| crystal | space group | experimental value | functional | ε(0) |
|---|---|---|---|---|
| Na3SbSeS3 | R3c | - | r2SCAN+rVV10 | 10 |
| Tl3In3Se2S4 | C2/m | - | r²SCAN | 43 |
| protactinium iridium antimonide (Pa3Ir3Sb4) | I-43d | - | r²SCAN | 51 |
| gallium vanadium oxide (Ga2V4O13) | C2/m | - | r2SCAN+U | 47 |
| Ba2MgB3C3O9N3 | R3 | - | HSE06 | 8 |
| thallium titanium fluoride (Tl5TiF9) | Pmc21 | - | r²SCAN | 23 |
| lanthanum zirconium niobium oxide (LaZrNbO6) | P312 | - | PBE0 | 30 |
| lithium rhenium oxide (LiReO4) | I41/a | - | r2SCANh | 12 |
| ZrNbO3N | P21/c | - | HSE06 | 30 |
| BeTiO3 | R-3 | - | r2SCANh | 19 |
| wolframite InNbO4 | - | - | r2SCANh | 19 |
| NaFePO4 | P21/c | - | r2SCAN+U, with HSE06's ε∞ | 6 |
| Ruddlesden-Popper Sr2TiO4 | I4/mmm | static permittivity 37.4 (Ruddlesden-Popper n=1, ceramic, 300 K, dielectric measurement) | r²SCAN | 60 |
| TaOBr3 | I4/mmm | - | r²SCAN | 7 |
| Zr3TiNb4O12N4 | P1 | - | HSE06 | 28 |
| neodymium titanium tantalum oxide (NdTiTaO6) | C2 | NdTiTaO6 (Pnma): static permittivity 43.1 (ceramic, at microwave frequency) | r2SCANh | 22 |
| sodium niobium oxide (NaNbO3) | R-3 | NaNbO3 (Pbcm): static permittivity 600 (single crystal) | r2SCANh | 15 |
| LiGaTi2O6 | Cm | - | PBEsol | 28 |
| BeAl3As3S | Pmn21 | - | HSEsol | 10 |
| Li4Al3Ge3Nb5O25 | P1 | - | r²SCAN | 22 |
| GeSi2O6 | P212121 | - | r²SCAN | 4 |
| SbS2 | P21/c | - | r2SCAN+rVV10 | 25 |
| NbO(PO4) | Pna21 | - | r²SCAN | 52 |
| chalcopyrite CuBSe2 | I-42d | - | HSE06 | 9 |
| brannerite-type MgV2O6 | C2/m | - | r²SCAN | 14 |
| Li2Ti3Pd2AuIn3 | Imm2 | - | HSEsol | 30 |
| iron tantalum oxide (FeTaO4) | I41md | - | r2SCAN+U, with HSE06's ε∞ | 48 |
| indium tantalum oxide (InTaO3) | R-3 | - | r2SCANh | 22 |
| zirconium titanium oxide (Zr2TiO6) | Pbcn | - | r²SCAN | 43 |
| La2Ti2O7 | P21 | static permittivity 46 (perovskite layer, ceramic, 298 K, textured, free permittivity, approximate) | r²SCAN | 62 |
| mullite-type SmMn2O5 | - | - | PBEsol+U | 14 |
| ZnGa2SiAs4 | I-42m | - | r2SCANh | 12 |